First-principles data

Ta4Tc (space group I4/m, no. 87) by r²SCAN → volume per atom 17 A^3/atom
Ac2MnO5 (space group Pnma, no. 62) by r²SCAN → volume per atom 14 A^3/atom
orthorhombic SrTcO3 by r²SCAN → volume per atom 12 A^3/atom
Cu2In2Se3S (space group C2, no. 5) by r²SCAN → volume per atom 24 A^3/atom
Hf2S (space group P-3m1, no. 164) by r²SCAN → volume per atom 19 A^3/atom
CaCu4Ga (space group P-6m2, no. 187) by r²SCAN → volume per atom 15 A^3/atom
BaSrMgP2 (space group Cmc2_1, no. 36) by r2SCAN+rVV10 → volume per atom 28 A^3/atom
Ba6Cd2Zn (space group Fmmm, no. 69) by r²SCAN → volume per atom 46 A^3/atom
LiAg3O2 (space group Ibam) by r²SCAN → volume per atom 14 A^3/atom; vs experimental value: volume = 14.10 Å³/atom (diffraction)
Ca5Ga2Sb6 (space group Pbam) by r2SCAN+rVV10 → volume per atom 29 A^3/atom
SiTeS (space group P2_1/c, no. 14) by r2SCAN+rVV10 → volume per atom 29 A^3/atom
HfTiN (space group P3m1, no. 156) by GGA-PBEsol → volume per atom 14 A^3/atom